Calculated properties

compound & symmetry & functional & ΔE$_{f}$ [eV/atom] & measured \\
\hline
monoclinic Hf$_{4}$SnTe$_{5}$ & No. 12 & r²SCAN+rVV10 & -0.74 & - \\
Er7FeI12 & R-3 & r²SCAN+rVV10 & -1.34 & - \\
tetragonal ThCu$_{2}$Ge$_{2}$ & No. 139 & DFT (r2SCAN) & -0.52 & - \\
tetragonal Hf$_{2}$Ni$_{2}$AlSb & No. 122 & DFT (r2SCAN) & -0.70 & - \\
rhombohedral Mg$_{3}$Sb$_{2}$ & No. 167 & r²SCAN+rVV10 & -0.44 & Mg3Sb2 (P-3m1): formation enthalpy = -68 kcal/mol \\
tetragonal CaLa$_{2}$Ag$_{3}$ & No. 123 & DFT (r2SCAN) & -0.27 & - \\
CsTlCuCl4 & P21/m & r²SCAN+U+rVV10 & -1.31 & - \\
orthorhombic Sr$_{3}$Rh$_{4}$Sb$_{4}$ & No. 71 & DFT (r2SCAN) & -0.81 & - \\
rhombohedral Bi$_{6}$NpO$_{12}$ & No. 148 & r²SCAN+U & -1.73 & - \\
hexagonal YZr$_{2}$Al$_{6}$ & No. 191 & DFT (r2SCAN) & -0.49 & - \\
trigonal Tl$_{6}$MnI$_{8}$ & No. 162 & r²SCAN+U+rVV10 & -0.70 & - \\
orthorhombic MgRh$_{2}$Ir & No. 44 & DFT (r2SCAN) & -0.27 & - \\
monoclinic Ba$_{3}$AgSn$_{3}$ & No. 12 & DFT (r2SCAN) & -0.71 & - \\
orthorhombic Ca$_{2}$Ag$_{7}$ & No. 63 & DFT (r2SCAN) & -0.22 & formation enthalpy = -169.2 kJ/mol (Yb2Ag7 type, orthorhombic, solution calorimetry) \\
ZrPtGe & Pnma & DFT (r2SCAN) & -1.06 & - \\
SrYZn2 & P4/mmm & DFT (r2SCAN) & -0.28 & - \\
KNi2In9 & P6/mmm & DFT (r2SCAN) & -0.20 & - \\
orthorhombic BaSrY$_{4}$Cu$_{2}$O$_{10}$ & No. 26 & r²SCAN+U & -3.06 & - \\
K2AuSbCl6 & P1 & r²SCAN+rVV10 & -1.39 & - \\
tetragonal K$_{4}$TlF$_{5}$ & No. 87 & DFT (r2SCAN) & -2.71 & - \\
orthorhombic Ca$_{3}$Pd$_{3}$Cu & No. 63 & DFT (r2SCAN) & -0.59 & - \\
orthorhombic TiRh$_{2}$Cu & No. 59 & DFT (r2SCAN) & -0.57 & - \\
tetragonal MnPd$_{2}$Au & No. 123 & DFT (r2SCAN) & -0.41 & - \\
orthorhombic NO$_{3}$Br & No. 19 & r²SCAN+rVV10 & -0.11 & - \\
trigonal Cs$_{3}$NaMn$_{2}$Cl$_{9}$ & No. 164 & r²SCAN+U+rVV10 & -1.94 & - \\
tetragonal CsNaMg$_{2}$Bi$_{2}$ & No. 99 & r²SCAN+rVV10 & -0.55 & - \\
monoclinic Ni$_{4}$IrPt$_{3}$ & No. 12 & DFT (r2SCAN) & -0.07 & - \\
rhombohedral La$_{2}$CuZn$_{16}$ & No. 160 & DFT (r2SCAN) & -0.29 & - \\
orthorhombic La$_{3}$AuSi$_{3}$ & No. 44 & DFT (r2SCAN) & -0.84 & - \\
triclinic InCr$_{5}$S$_{8}$ & No. 1 & DFT (r2SCAN) & -0.98 & - \\
monoclinic Na$_{3}$Mg$_{2}$WO$_{6}$ & No. 12 & r²SCAN+U & -2.40 & - \\
tetragonal NaAgGa$_{2}$O$_{4}$ & No. 82 & DFT (r2SCAN) & -1.69 & - \\